Crystal  Symmetry  Case  Functional  Remark  Result  experimental value
Ba4As2S  Fd-3m  on the lattice of Ba4P2S  r²SCAN  -  incompressibility 33 GPa  -
KZn4Bi3  P4/mmm  -  HSE06  doubtful: it includes the strain energy of another functional's geometry  formation energy from the elements -0.09 eV per atom  -
Ir2PtNi  P4/mmm  -  r²SCAN  -  average volume per atom 13.5 A^3/atom  -
rhombohedral Be3Zn4S5Se2  #160  +2.25% shear, axes [1-100] and [0001]  r²SCAN  -  direction-averaged hole mass m_h (harmonic mean) 0.514 mₑ; strain energy per atom 0.984 meV atom⁻¹; shear stress τ 0.812 GPa  -
cubic AgBC4N4  #215  +1.6% strain along the [001] axis, no transverse cell relaxation  PBEsol  -  strain energy per atom 0.463 meV atom⁻¹; axial stress under uniaxial loading (tensile positive) 0.710 GPa  -
Li2InScSSe3  P1  -  HSE06  -  calculated E_g^dir 3.536 eV; direction-averaged hole mass m_h (harmonic mean) 1.067 mₑ  -
triclinic C9H5N  #2  ε_biax = -1.5% in the (010) plane  rVV10  -  average volume per atom 10.6 A^3/atom  unstrained C9H5N (P-1): volume = 11.28 Å³/atom (120 K, diffraction)
NbV5  P-3m1  -  MACE-MPA-0 (machine-learned potential)  -  lowest optical phonon frequency at Γ (imaginary shown as negative) 146.7 cm^-1  -
rhombohedral MnIr3O8  #166  +2% uniaxial deformation along [11-20]  HSE06  doubtful: the cells may be in different spin or electronic states, so their differences needn't come from the stated change  highest spin moment of any atom 3.430 μ_B  -
Li2SnGeS4  Cm  -0.5% biaxial strain in the (100) plane  PBEsol  -  average volume per atom 20.5 A^3/atom  -
hexagonal UPt4B  #191  -  r²SCAN  doubtful: the cells may be in different spin or electronic states, so their differences needn't come from the stated change  magnetic moment 0.40 μ_B/atom  -
Ba5Se4Te  I4/m  on the lattice of Sr5Se4Te  r²SCAN  -  Hill-averaged shear modulus G_H 26.75 GPa; Young's modulus (Voigt–Reuss–Hill average) 71.41 GPa; single-crystal elastic constant C11 150.1 GPa; single-crystal elastic constant C12 45.26 GPa; single-crystal elastic constant C13 21.29 GPa  -
hexagonal HfRuGe  #187  -  PBEsol  -  incompressibility 190 GPa  -
infinite-layer SrCuO2  #123  -  PBEsol  -  density of electronic states g(E) within roughly 0.2 eV on either side of the Fermi level 0.181 states/eV per atom; average band velocity magnitude at E_F 6.645 10⁵ m/s; Hill-averaged shear modulus G_H 71.16 GPa; Young's modulus (Voigt–Reuss–Hill average) 178.9 GPa; single-crystal elastic constant C11 271.0 GPa; single-crystal elastic constant C12 125.2 GPa  -
tetragonal CuPO3  #136  -  MACE-MPA-0 (machine-learned potential)  -  average volume per atom 14.8 A^3/atom  -
monoclinic C6H4BCl3N2Se  #12  pressure: 3 GPa  r2SCAN+rVV10  doubtful  direction-averaged hole mass m_h (harmonic mean) 1.791 mₑ  -
LaFCl2  R3m  at 4 GPa  r2SCAN+D3(BJ)  doubtful: two programs disagree under rev-vdW-DF2  conduction-band effective mass 1.54 mₑ  -
monoclinic CoTi2Se4  #12  -  HSE06  doubtful: it includes the strain energy of another functional's geometry  formation energy from the elements -1.09 eV per atom  -
Co4PtCu4  I4/mmm  -  PBEsol  -  magnetic moment 0.75 μ_B/atom  -
hexagonal WO3  #191  with the lattice vectors of UO3  r2SCAN+rVV10  -  density of electronic states g(E) within roughly 0.2 eV on either side of the Fermi level 0.129 states/eV per atom  -
tetragonal Pd7In  #139  pressure: 7.5 GPa  vdW-DF-C09  -  density of electronic states g(E) within roughly 0.2 eV on either side of the Fermi level 1.210 states/eV per atom  -
orthorhombic Cs2K2HfS4  #21  -  PBEsol  -  formation energy from the elements -1.32 eV per atom  -
hexagonal InBr2I  #194  -  r²SCAN  doubtful: it relaxed to a cell whose proportions differ from the given one's by over 8%  direction-averaged hole mass m_h (harmonic mean) 1.231 mₑ; single-crystal elastic constant C11 7.94 GPa; single-crystal elastic constant C12 7.50 GPa; single-crystal elastic constant C13 14.39 GPa; single-crystal elastic constant C33 30.07 GPa; single-crystal elastic constant C44 -2.50 GPa  -
ZrSi5N8  F-43m  -  PBEsol  -  direction-averaged hole mass m_h (harmonic mean) 1.485 mₑ; Hill-averaged shear modulus G_H 136.7 GPa; Young's modulus (Voigt–Reuss–Hill average) 350.8 GPa; single-crystal elastic constant C11 388.7 GPa; single-crystal elastic constant C12 209.7 GPa  -
orthorhombic Cd2SnMgO4  #44  -  RPA@r2SCAN  -  formation energy from the elements -1.41 eV per atom  -
La2Rh4PdAs3  P-4m2  -  HSE06  -  density of electronic states g(E) within roughly 0.2 eV on either side of the Fermi level 0.344 states/eV per atom  -
trigonal HgO  #154  -1% uniaxial deformation along [11-20]  HSE06+D3  -  a-axis lattice constant 3.675 angstrom; c 8.866 angstrom; mass density 10.48 g/cm^3; mean distance to the closest neighbouring atom 2.032 angstrom; shortest O–neighbor distance in the first coordination shell 2.031 angstrom; maximum first-shell bond length around oxygen 2.032 angstrom  unstrained HgO (trigonal, P3121): a = 3.577, c = 8.681 Å, density = 11.14 g/cm³
Li8ZrSnO8  Amm2  -  HSE06  -  calculated E_g^dir 5.083 eV  -
hexagonal FePdS2  #187  pressure: 16 GPa  LDA  doubtful  magnetic moment 0.03 μ_B/atom  -
monoclinic C34H28N4  #12  -  r2SCAN+D3(BJ)  -  lowest optical phonon frequency at Γ (imaginary shown as negative) 30.39 cm^-1  -
AuCu  Pm-3m  on the lattice of PdCu  CHGNet 0.3.0 (machine-learned potential)  -  single-crystal elastic constant C11 263.9 GPa; single-crystal elastic constant C12 265.7 GPa; single-crystal elastic constant C44 64.32 GPa  -
La2Pd2In  P4/mbm  -  r²SCAN  -  single-crystal elastic constant C33 107.1 GPa; single-crystal elastic constant C44 35.13 GPa; Hill-averaged Poisson ratio 0.333; polycrystalline longitudinal elastic wave velocity v_l 3.734 km s⁻¹; transverse wave speed c_T in a polycrystalline solid 1.868 km s⁻¹; Debye temperature from elastic constants 213.7 K  -